DFT results

We ran DFT-PBEsol on a (010)-oriented surface of La₆PtSe₅ (C2/m) (thickness t = 6.4 Å) and found that its surface energy γ is 0.97 J m-2.

When Scᵢ⁰ in CsScS₂ (R3̄m) (28-atom supercell, referenced to the pure elements) is calculated with DFT-PBEsol (remark: doubtful), the E_f is 1.74 eV.

We ran DFT-r2SCAN on Sn substituting for Nb (next to 7 Mo and 1 Nb) in Nb9Mo7 (Pm-3m) (1 in 18) and found that its unit-cell parameter a is 6.468 Å, its average bond length at the dopant site (8 nearest neighbors) is 2.849 Å and its relative change in volume per atom is 0.612 %.

We ran DFT-r2SCAN on Nb₂TaVGe₄Sb₄ (I4mm) and found that its theoretical band gap is 0.00 eV.

When Sc₅Si₂Bi (Fmmm) is calculated with DFT-HSE06, the near-Fermi-level density of states (DOS, window half-width ≈ 0.4 eV) is 0.860 states/eV per atom.

We ran DFT-HSE06 on a (010)-oriented surface of Rb₂TiBr₄I₂ (C2/m) (thickness t = 15.0 Å) and found that its theoretical min. direct gap is 2.416 eV.

We ran DFT (LDA) on V_Nb⁰ (site 3 of 5) in Nb₁₄FePt (P4/mmm) (32-atom supercell, referenced to the pure elements) (remark: doubtful: it includes the strain energy of another functional's geometry) and found that its E_f is 2.55 eV.

When Pb_Sn in CrRh₆Sn (P4/mmm) (sublattice concentration 1/4) is calculated with DFT-r2SCAN, the unit-cell parameter a is 3.853 Å, the unit-cell parameter c is 7.736 Å, the average bond length at the dopant site (12 nearest neighbors) is 2.809 Å and the relative change in volume per atom is 0.656 %.

When TaCu2Co3Al3 (Amm2) is calculated with EAM (force field) (remark: doubtful: it relaxed to a cell whose proportions differ from the given one's by over 8%), the Debye temperature (elastic) is 189.6 K.

When N_O (4-fold site) in KVS₂O₈ (R3̄) (sublattice concentration 1/32) is calculated with r2SCAN+rVV10, the net spin magnetization integrated over the cell is 7 Bohr magnetons and the max. atomic spin moment m_s is 1.629 Bohr magnetons.

When Hg_In in Y₅Ag₂In (I4/mcm) (sublattice concentration 1/4) is calculated with r2SCAN+SOC, the near-Fermi-level density of states (DOS, window half-width ≈ 0.4 eV) is 1.118 states/eV per atom.

We ran r2SCAN+SOC on Al_Ge in a sheet of SnGeTe₃ (sublattice concentration 1/6) (remark: doubtful: it includes the strain energy of another functional's geometry) and found that its ΔE_sub is -0.68 eV.

When a nanosheet of CrTe₂I (C2/m) (1-layer slab) is calculated with r2SCAN+D3(BJ), the average nearest-neighbor distance is 2.745 Å, the thickness between the outermost atoms is 5.459 Å, the unit-cell parameter a is 3.924 Å and the b-axis length is 9.443 Å.

We ran B3PW91 on Ba₂La₂CoTe₂O₁₂ (R3̄) and found that its max. atomic spin moment m_s is 2.708 Bohr magnetons. Experiment gives Ba2La2CoTe2O12 (R-3) an ordered moment of 0.63 μB (for Co, 1.6 K, powder neutron diffraction).

We ran DFT-r2SCAN on v_S⁰ (site 1 of 2) in VS₂N₃Br₂ (P1̄) (supercell of 32 atoms) (remark: doubtful: differences from other cells or methods may come from unequal k-meshes, smearings or other settings) and found that its max. atomic spin moment m_s is 1.282 Bohr magnetons.

We ran DFT-HSE06 on Sn_As (next to 4 Al) in GaAl₂AsSb₂ (P3m1) (sublattice concentration 1/8) and found that its theoretical widest DOS gap near the Fermi level E_F is 0.358 eV and its theoretical highest occupied to lowest unoccupied eigenvalue gap is 0.000 eV.